First-principles data

Crystal, Symmetry, System, Functional, Remark, Cell volume per atom [Å³ per atom], experiment
BaHgF₄ (barium mercury fluoride), R3̄m, at 2 gigapascals, PBE, -, 17.5, -
AlB₃N₄, Imm2, -, GFN1-xTB (tight binding), doubtful: it relaxed to a cell whose proportions differ from the given one's by over 8%, 11.5, -
intermetallic Mn₂GaAlPb₂, P4mm, -, MACE-MPA-0 (machine-learned potential), -, 20.0, -
ordered Al₀.₇₅In₀.₂₅P, P4̄3m, -0.5% (001) biaxial strain, SevenNet-l3i5 (machine-learned potential), -, 22.0, -
Sc3InN4, Cmmm, -1.2% biaxial strain in the (001) plane, PBEsol, -, 11.3, -
HfSnTe₄ (hafnium tin telluride), I4̄, +2.4% (001) biaxial strain, CHGNet 0.3.0 (machine-learned potential), -, 42.0, -
Fe (iron), Fm3̄m, -, EAM (force field), -, 12.2, volume = 11.58 Å³/atom (diffraction)
theta-Al2O3, C2/m, -2% biaxial strain in the (001) plane, revPBE+D3(BJ), -, 9.0, unstrained Al2O3 (C2/m): volume = 9.37 Å³/atom (diffraction)
Ga₆P₃As₂Sb, Cm, -1% (010) biaxial strain, PBEsol, -, 21.9, -
RuCoNiSi₆ (ruthenium cobalt nickel silicide), P3m1, +2% [112̄0] uniaxial strain, PBE, -, 13.9, -
cubic lanthanum ferrite, Pm3̄m, -, PBEsol+U, doubtful, 11.8, "LaFeO3 (Pnma): volume = 12.10 Å³/atom (50 K, diffraction)"
Sr₂Mg₂NiF₁₀ (strontium magnesium nickel fluoride), C2/m, -, PBE+U, -, 12.8, -
NbZrGe₂O₈, P4̄m2, at 4.5 gigapascals, PBEsol, -, 10.2, -
intermetallic RhCu₂Al₆, C2/m, at 15 gigapascals, TPSS, -, 14.6, -
Th₂CeO₆ (thorium cerium oxide), Immm, -1.6% [001] uniaxial strain, r2SCAN, -, 14.2, -
intermetallic LaPt₃, Pm3̄m, -, PBEsol, -, 18.1, volume = 16.91 Å³/atom (diffraction)